Computed values

* Ge2BiSbTe5 (Cm): PBE (remark: without LO-TO splitting) highest phonon wavenumber at q = 0 (without LO–TO splitting) 161 cm^-1
* GaInS₂ (R3m, no. 160): PET-OMAD-S+D3(BJ) (machine-learned potential) (remark: without LO-TO splitting) highest phonon wavenumber at q = 0 (without LO–TO splitting) 331 cm^-1
* Cd₃SSeTe (Cm, no. 8): PBEsol (remark: without LO-TO splitting) highest phonon wavenumber at q = 0 (without LO–TO splitting) 267 cm^-1
* CoFeB₂ (Pmn2₁, no. 31): PET-OMat-S (machine-learned potential) (remark: without LO-TO splitting) highest phonon wavenumber at q = 0 (without LO–TO splitting) 731 cm^-1
* Ga₂TeSe (P6₃mc, no. 186): PET-MAD-S 1.6+D3(BJ) (machine-learned potential) (remark: without LO-TO splitting) highest phonon wavenumber at q = 0 (without LO–TO splitting) 296 cm^-1
* Ga₂CS (R3m, no. 160): PBE (remark: without LO-TO splitting) highest phonon wavenumber at q = 0 (without LO–TO splitting) 618 cm^-1
* perovskite MgGeO₃: SevenNet-0 (machine-learned potential) (remark: without LO-TO splitting) highest phonon wavenumber at q = 0 (without LO–TO splitting) 722 cm^-1 [lab value: MgGeO3 (R-3): highest zone-centre phonon 719 cm⁻¹ (powder, 293 K, Raman spectroscopy)]
* InGaBi2 (P42/nmc): SevenNet-l3i5 (machine-learned potential) (remark: without LO-TO splitting) highest phonon wavenumber at q = 0 (without LO–TO splitting) 114 cm^-1